GaAl$_{5}$N$_{6}$ in P31m, -1% biaxial strain parallel to (11$\bar{2}$0) by PBE -> static dielectric constant κ 8.9
Zn$_{4}$TeSe$_{3}$ in P$\bar{4}$3m, at 8 GPa by PBE (remark: doubtful) -> static dielectric constant κ 9.8
2H-copper aluminum oxide in P6$_{3}$/mmc, +2.4% biaxial strain parallel to (0001) by r²SCAN -> static dielectric constant κ 9.1 [experiment: unstrained CuAlO2 (R-3m): static permittivity 9.3 (single crystal, in the basal plane, infrared reflectance and fringe fit)]
Sn$_{3}$MgO$_{4}$ in Amm2, +1.6% biaxial strain parallel to (001) by PBE+D3(BJ) -> static dielectric constant κ 16.3
rutile titanium dioxide, -1% biaxial strain parallel to (001) by PBEsol (remark: doubtful: two programs disagree under PBEsol) -> static dielectric constant κ 363.1 [experiment: unstrained TiO2 (rutile, P42/mnm): static permittivity 100 (static)]
LaSc$_{2}$S$_{4}$Br in P4/mmm, [001]–[100] shear strain: +4.5% by r²SCAN (remark: doubtful) -> static dielectric constant κ 14.2
stishovite (silica), [100]–[001] shear strain: +1.2% by LDA -> static dielectric constant κ 10.1 [experiment: unstrained SiO2 (amorphous, vitreous silica): static permittivity 4]
rock-salt rubidium bromide, -1.5% biaxial strain parallel to (110) by PBEsol -> static dielectric constant κ 5.1 [experiment: unstrained RbBr (NaCl structure, Fm-3m): static permittivity 4.87 (300 K, 500 Hz to 20 MHz)]
HfZrO4 in P-4m2, +0.8% uniaxial strain along [110] by PBEsol -> static dielectric constant κ 62.4 [experiment: Hf0.5Zr0.5O2 (orthorhombic Pca2_1 (ferroelectric), Pca21): static permittivity 32 (film, 10 nm, 300 K, capacitance-electric field measurement)]
CaF2 in Fm-3m by r²SCAN -> static dielectric constant κ 7.2 [experiment: static permittivity 6.8 (at 300 K, by the method of substitution, on single crystals)]
cubic SrSnO3 in Pm-3m by PBEsol -> static dielectric constant κ 78.4 [experiment: SrSnO3 (Pnma): static permittivity 12 (ceramic)]
marcasite-type OsP2 in Pnnm by PBE (remark: doubtful) -> static dielectric constant κ 30.3